DFT results

PBE0 gives rhombohedral Ca$_{3}$SiO$_{5}$ (remark: without LO-TO splitting) a top optical phonon of 977 cm-1.

r2SCAN+U predicts that V$_{2}$O$_{5}$ (P4/n) (remark: without LO-TO splitting) has a top optical phonon of 1032 cm-1. In the lab, V2O5 (Pmmn) shows a highest zone-centre phonon of 992 cm⁻¹ (Raman spectroscopy).

r2SCAN+rVV10 predicts that CsHgF$_{4}$ (C2/c) (remark: without LO-TO splitting) has a top optical phonon of 513 cm-1.

r2SCAN+rVV10 gives MgTeS$_{3}$ (R3c) (remark: without LO-TO splitting) a top optical phonon of 348 cm-1.

r2SCAN gives Li$_{4}$Zr$_{3}$S$_{8}$ (R-3m) (remark: without LO-TO splitting) a top optical phonon of 459 cm-1.

r2SCAN+rVV10 predicts that Ge5S18 (P2) (remark: without LO-TO splitting) has a top optical phonon of 485 cm-1.

r2SCAN+U gives WO$_{3}$ (Fd-3m) (remark: without LO-TO splitting) a top optical phonon of 989 cm-1.

r2SCAN gives rhombohedral KNbO$_{3}$ (remark: without LO-TO splitting) a top optical phonon of 590 cm-1. When it is measured, the highest zone-centre phonon is 600 cm⁻¹ (A1(TO) frequency).

r2SCANh predicts that MgGa(CN2)2(OH) (Cc) (remark: without LO-TO splitting) has a top optical phonon of 3780 cm-1.

r2SCANh predicts that cubic SrTiO3 (Pm-3m) (remark: without LO-TO splitting) has a top optical phonon of 542 cm-1. In experiments on it, the highest zone-centre phonon is 546 cm⁻¹ (cubic perovskite, earlier experimental reports).

r2SCAN+rVV10 gives LiInTe2 (P-4m2) (remark: without LO-TO splitting) a top optical phonon of 333 cm-1.

r2SCAN+U predicts that PrRuO$_{4}$ (P2$_{1}$/c) (remark: without LO-TO splitting) has a top optical phonon of 768 cm-1.

HSE06 predicts that Na$_{3}$Li$_{3}$Lu$_{4}$O$_{9}$ (P2$_{1}$/m) (remark: without LO-TO splitting) has a top optical phonon of 768 cm-1.

r2SCAN predicts that ScTaO$_{4}$ (I-4m2) (remark: without LO-TO splitting) has a top optical phonon of 685 cm-1.

PBE0 predicts that Sr$_{2}$Br$_{3}$F$_{13}$ (P-1) (remark: without LO-TO splitting) has a top optical phonon of 642 cm-1.

r2SCAN+U gives FeTi2NbO8 (C2/m) (remark: without LO-TO splitting) a top optical phonon of 830 cm-1.

r2SCAN+rVV10 predicts that In5Ge5Si5AsP4 (Pmn21) (remark: without LO-TO splitting) has a top optical phonon of 455 cm-1.

r2SCAN+D4 predicts that TeSe$_{4}$ (Cc) (remark: without LO-TO splitting) has a top optical phonon of 283 cm-1.

PBE0 gives CaCl$_{2}$ (Fm-3m) (remark: without LO-TO splitting) a top optical phonon of 192 cm-1.

r2SCAN+U gives La$_{4}$Gd$_{4}$Cu$_{4}$ZrTiO$_{20}$ (P-1) (remark: without LO-TO splitting) a top optical phonon of 764 cm-1.

r2SCAN gives LiNbO3-type ZnTiO$_{3}$ (remark: without LO-TO splitting) a top optical phonon of 783 cm-1.

r2SCAN gives Ba$_{2}$TiO$_{4}$ (Fmm2) (remark: without LO-TO splitting) a top optical phonon of 533 cm-1.

HSE06 gives LiLuO2 (R-3m) (remark: without LO-TO splitting) a top optical phonon of 524 cm-1.

r2SCAN predicts that NaLiYScSeS$_{3}$ (R3m) (remark: without LO-TO splitting) has a top optical phonon of 357 cm-1.